Sc3Hf2N4 in R-3m, [0001] axis strained uniaxially by +0.5%; DFT (r2SCAN); volume 13.0 Å³ per atom
CuMoFe2Pt4 in P4/mmm; hybrid DFT (HSE06); volume 14.2 Å³ per atom
Ta7Ni in Im-3m, +2.25% biaxial strain in the (110) plane; MACE-MPA-0 (machine-learned potential); volume 17.7 Å³ per atom
Hf3ZrNi4Ga2Sb2 in C2, [001] axis strained uniaxially by +2.4%; SevenNet-0 (machine-learned potential); volume 18.3 Å³ per atom
C4H6N4O4 in R-3, under 6 GPa; HSE06+D3(BJ); volume 7.6 Å³ per atom [lab value: C4H6N4O4 (R-3) at ambient pressure: volume = 9.41 Å³/atom (293 K, diffraction)]
Hf2ZrGeO8 in I-42m; DFT (r2SCAN); volume 10.8 Å³ per atom
Cr2TiNbN4 in Cm; PET-OMat-S (machine-learned potential); volume 9.6 Å³ per atom
SrIr2P2 in I4/mmm, [110] axis strained uniaxially by -1.5%; DFT-PBEsol; volume 18.0 Å³ per atom
SrCa2Te3 in C2/m, ordered Immm structure; DFT (r2SCAN); volume 34.4 Å³ per atom
Au4Pb in I4/mmm; PET-OMat-S (machine-learned potential); volume 25.2 Å³ per atom
Mn3As in P6_322; MACE-MPA-0 (machine-learned potential) (remark: not the ground state; doubtful: it relaxed to a cell whose proportions differ from the given one's by over 8%); volume 14.6 Å³ per atom
Lu2Rh5B4 in Fmmm; PET-OMat-S (machine-learned potential); volume 13.3 Å³ per atom
Ga2AlN3 in Cm; DFT-PBEsol; volume 11.1 Å³ per atom
MgCdTe2 in Amm2, +1% uniaxial strain along [010]; SOGGA; volume 33.3 Å³ per atom
Ba2BiTaO6 in R-3, -0.8% uniaxial strain along [11-20]; PET-OMat-S (machine-learned potential) (remark: doubtful: the cells may differ in a second way, such as a distortion that only some of them made, so their differences needn't come from the stated change); volume 16.2 Å³ per atom
Ca4TiRuO8 in Cmmm; DFT (r2SCAN); volume 12.6 Å³ per atom
Na2AgTlF6 in R3, -1% equibiaxial strain in (11-20); hybrid DFT (HSE06); volume 15.3 Å³ per atom
Cu2CoTiSe4 in I-42m; DFT (r2SCAN); volume 21.6 Å³ per atom
RuPd3Ge4 in Pm; SevenNet-l3i5 (machine-learned potential); volume 16.2 Å³ per atom
MgCdSe2 in Amm2; DFT-PBEsol; volume 28.1 Å³ per atom
delta-tantalum mononitride; DFT-PBEsol; volume 10.5 Å³ per atom [lab value: TaN (P6/mmm): volume = 11.28 Å³/atom (diffraction)]
BiMoN3 in Ama2; DFT (r2SCAN); volume 15.6 Å³ per atom
SnSi8C in R3m, [11-20] axis strained uniaxially by -0.8%; DFT-PBEsol; volume 19.1 Å³ per atom
C6H6INO in P2_1, under 0.5 GPa; HSE06+D3; volume 11.2 Å³ per atom